Compound & Space group & Case & Theory & Remark & Result & measured \\
\hline
monoclinic Sn$_2$InAg$_8$ & C2/m, #12 & - & DFT-HSE06 & - & density of states within about 0.4 eV of the Fermi level 0.260 states/eV per atom & - \\
orthorhombic MoTaO$_5$ & Pmma, #51 & - & DFT-HSE06 & doubtful: it includes the strain energy of another functional's geometry & formation energy -2.26 eV per atom & - \\
MnP-type IrSi & Pnma & +3% uniaxial strain along [010] & DFT-r2SCAN & - & lattice constant a 5.508 Å; lattice constant b 3.367 Å; lattice constant c 6.182 Å; density 12.76 g/cm³; mean distance to the nearest neighbour 2.407 Å; shortest distance from Ir to its first shell of neighbours 2.407 Å & IrSi (Pnma): a = 5.546 Å (powder, on the paper's own axes); unstrained IrSi (MnP type, Pnma): density 13.067 g/cm³ (X-ray density) \\
Lu3ScGe4 & Cm & -1% biaxial strain in the (010) plane & DFT-r2SCAN & - & longest distance from Ge to its first shell of neighbours 3.119 Å; strain normal to the (010) plane 0.602 % & - \\
cubic ScCaRaPO$_6$ & F$\bar{4}$3m, #216 & on the lattice of RaCaScSbO6 & RS-DDH & - & computed band gap 4.83 eV & - \\
monoclinic SnIrTe$_4$ & P2/m, #10 & - & BEEF-vdW & - & formation energy -0.20 eV per atom & - \\
BaGa2Se4 & Cccm & +0.75% biaxial strain in the (010) plane & vdW-DF2 & - & hole mass (harmonic mean over directions) 0.630 m_e; energy relative to the unstrained cell 0.587 meV/atom; mean in-plane stress, positive in tension 0.407 GPa & - \\
Sc3Ni & Cmcm & -4.5% biaxial strain in the (001) plane & DFT-r2SCAN & - & lattice constant a 3.176 Å; lattice constant b 10.68 Å; lattice constant c 9.358 Å; density 4.052 g/cm³; mean distance to the nearest neighbour 2.559 Å; shortest distance from Sc to its first shell of neighbours 2.542 Å & - \\
tetragonal InPt$_2$Zr & P4$_2$/mmc, #131 & - & r2SCAN+SOC & doubtful: it includes the strain energy of another functional's geometry & energy relative to the Fm-3m order 114.0 meV/atom & - \\
trigonal IrSr$_6$O & P$\bar{3}$1m, #162 & +0.8% uniaxial strain along [0001] & vdW-DF2 & - & volume 39.8 Å³ per atom & - \\
monoclinic Pd$_2$BaS$_4$ & P2$_1$/m, #11 & +1.6% biaxial strain in the (001) plane, other dimensions held & DFT-HSE06 & - & computed band gap 1.74 eV & - \\
monoclinic Cu$_2$InYTe$_4$ & P2/m, #10 & - & MACE-MPA-0+D3(BJ) (machine-learned potential) & - & volume 26.7 Å³ per atom & - \\
orthorhombic Cu$_3$FeHf$_4$ & Pmmm, #47 & - & PET-OMat-S (machine-learned potential) & - & bulk modulus 133 GPa & - \\
orthorhombic PtNa$_2$S$_2$ & Immm, #71 & - & PET-OMAD-S+D3(BJ) (machine-learned potential) & - & formation energy -0.95 eV per atom & - \\
monoclinic Ir$_7$CoRu$_4$ & C2, #5 & -2.4% uniaxial strain along [010] & CHGNet 0.3.0 (machine-learned potential) & - & volume 13.9 Å³ per atom & - \\
Pb3SnS4 & Pm-3m & - & PET-MAD-S 1.6 (machine-learned potential) & - & formation energy -0.63 eV per atom & - \\
tetragonal BiCuAg & I4/mmm, #139 & - & DFT-r2SCAN & - & lattice constant a 4.319 Å; lattice constant c 12.98 Å; density 10.44 g/cm³; mean distance to the nearest neighbour 2.740 Å; shortest distance from Ag to its first shell of neighbours 2.670 Å; longest distance from Ag to its first shell of neighbours 3.138 Å & - \\
tetragonal SnCuPd$_2$ & P4/mmm, #123 & - & DFT-r2SCAN & - & lowest optical phonon at the zone centre (negative if imaginary) 83.39 cm⁻¹ & - \\
triclinic C$_{10}$H$_{24}$Cu$_2$N$_4$O$_8$ & P$\bar{1}$, #2 & at 1 GPa & SCAN+rVV10 & not the ground state; doubtful & hole mass (harmonic mean over directions) 2.916 m_e & - \\
rhombohedral C$_4$Cl$_3$CoO$_4$Sn & R3, #146 & - & DFT-r2SCAN & doubtful: it includes the strain energy of another functional's geometry & formation energy -0.85 eV per atom & - \\
tetragonal Ni$_2$PtFeMn$_2$ & P4mm, #99 & - & mBEEF & doubtful: it includes the strain energy of another functional's geometry & formation energy -0.29 eV per atom & - \\
rhombohedral Fe$_2$Se$_3$ & R$\bar{3}$, #148 & - & DFT-r2SCAN & doubtful & density of states within about 0.2 eV of the Fermi level 0.645 states/eV per atom; spin polarisation near the Fermi level -18.40 %; largest spin moment on one atom 2.448 μB & - \\
monoclinic Cu$_3$ZnMg$_2$Sr$_2$Si$_4$ & Cm, #8 & - & PET-OMat-S (machine-learned potential) & - & bulk modulus 65 GPa & - \\
rhombohedral ordered Zr$_{0.25}$Ti$_{0.75}$S$_2$ & R$\bar{3}$m, #166 & - & rVV10 & doubtful: the gap is so narrow that the bands may be crossed or inverted & computed smallest direct gap 0.106 eV & - \\